DFT results

crystal; space group; case; theory; remark; result; measured
monoclinic Br3I2In3Tl2; C2/m, No. 12; -; DFT-LDA; -; atomic volume 35.1 A^3/atom; -
orthorhombic AlAsBSb; Pmm2, No. 25; (001)-plane biaxial strain: -0.5%; DFT (PBEsol); -; "wavenumber of the lowest-lying optical phonon at the Brillouin zone centre (negative if imaginary) 64.84 1/cm; κ_l,avg (300 K) 40.78 W m⁻¹ K⁻¹; direction-averaged lattice contribution to the thermal conductivity at room temperature with every element isotopically pure 41.86 W m⁻¹ K⁻¹"; -
trigonal GeSi3; P3m1, No. 156; -; GFN1-xTB (tight binding); without LO-TO splitting; top zone-centre optical mode 448 1/cm; Si0.75Ge0.25 (diamond-type random alloy, Fd-3m): highest zone-centre phonon 502 cm⁻¹ (film, 300 K, Raman scattering)
CuPt-ordered AlAs2Ga; -; -; r2SCAN meta-GGA; -; "cell length a 4.012 Å; lattice parameter c 19.65 Å; D_calc 4.485 g/cc; mean nearest-neighbor separation 2.455 Å; shortest interatomic distance involving Ga 2.457 Å"; -
orthorhombic hafnium germanate; Cmmm, No. 65; -; DD-PBE0; -; calculated band gap E_g 3.76 eV; -
trigonal AgIn3La2; P3m1, No. 156; under an applied pressure of 1.5 GPa; r²SCAN+SOC; -; mean density of states in a window of roughly ±0.2 eV centred on E_F 0.158 states/eV per atom; -
ScGaAl2N4; P3m1; at 6 GPa; HSE06 hybrid DFT; -; calculated band gap E_g 4.09 eV; -
monoclinic AlInO6Y2; P21/c, No. 14; -; DFT (PBEsol); -; static relative permittivity 19.3; -
rhombohedral Al3Ga2P3Sb2; R3m, No. 160; -; PET-OMAD-S (machine-learned potential); -; atomic volume 23.4 A^3/atom; -
NbW3; Immm; at 4 GPa; r2SCAN meta-GGA; -; "cell length a 3.179 Å; lattice constant b 4.500 Å; lattice parameter c 9.010 Å; D_calc 16.61 g/cc; mean nearest-neighbor separation 2.742 Å; shortest W–X distance (X in the first shell) 2.738 Å"; -
LaLuCu2O2Se2; P4mm; -; SevenNet-0 (machine-learned potential); -; bulk modulus 82 GPa; -
trigonal GeMo2; P-31m, No. 162; -; r2SCAN meta-GGA; "doubtful: it relaxed to a cell whose proportions differ from the given one's by over 8%; without LO-TO splitting"; top zone-centre optical mode 304 1/cm; -
rhombohedral BMg; R-3m, No. 166; -; r2SCAN meta-GGA; -; "ρ_ph(300 K) in the ab plane 5.048 uOhm cm; phonon contribution to the c-axis resistivity at room temperature 8.357 uOhm cm; electron-phonon coupling constant λ 0.416; electron mean free path (EMFP) at room temperature 28.67 nm"; -
cubic Mn3Sn; Pm-3m, No. 221; -; HISS; not the ground state; wavenumber of the lowest-lying optical phonon at the Brillouin zone centre (negative if imaginary) 137.0 1/cm; -
tetragonal GeHg2P4Sn; I-4, No. 82; -; r2SCAN meta-GGA; -; atomic volume 23.9 A^3/atom; -
rhombohedral LiO6RuSb2; R3, No. 146; constrained to the LiRuBi2O6 lattice; DFT (PBEsol); -; "mean nearest-neighbor separation 2.039 Å; mean Sb-site bond distance (CN = 6) 2.235 Å"; -
rhombohedral AuSTeY; R-3m, No. 166; -; HSE12; -; "calculated lowest direct bandgap 2.338 eV; harmonic mean of the directional hole effective masses 0.599 m_e; Hill shear modulus 18.44 GPa; Young's modulus (Voigt–Reuss–Hill average) 50.67 GPa; single-crystal elastic constant C11 90.76 GPa; single-crystal elastic constant C12 65.87 GPa"; -
trigonal Cd3Mg3Se5Te; P3m1, No. 156; under uniaxial strain of -2.4% in the [0001] direction, other dimensions fixed; DFT (PBEsol); -; wavenumber of the lowest-lying optical phonon at the Brillouin zone centre (negative if imaginary) 19.82 1/cm; -
tetragonal Pt2Ta; I4/mmm, No. 139; -; r2SCAN meta-GGA; -; atomic volume 16.2 A^3/atom; Pt2Ta (Cmcm): volume 15.90 Å³/atom (diffraction)
Ta2Se; P4/nmm; -; HSE06+D3(BJ); -; atomic volume 17.2 A^3/atom; volume 18.67 Å³/atom (diffraction)
AlInSi2S6; Cm; -; HSE06+D3(BJ); -; atomic volume 20.0 A^3/atom; -
tetragonal CuInPd2; I4/mmm, No. 139; -; r2SCAN meta-GGA; -; enthalpy of formation -0.45 eV per atom; -
KNaO6At2; R3; -; optB88-vdW; doubtful: it includes the strain energy of another functional's geometry; enthalpy of mixing ΔH_mix from the R3c end members KO3At and NaO3At 15.01 meV per atom; -
RuCo5; Cmmm; -; r²SCAN+rVV10; -; magnetic moment per atom 1.81 μ_B/atom; -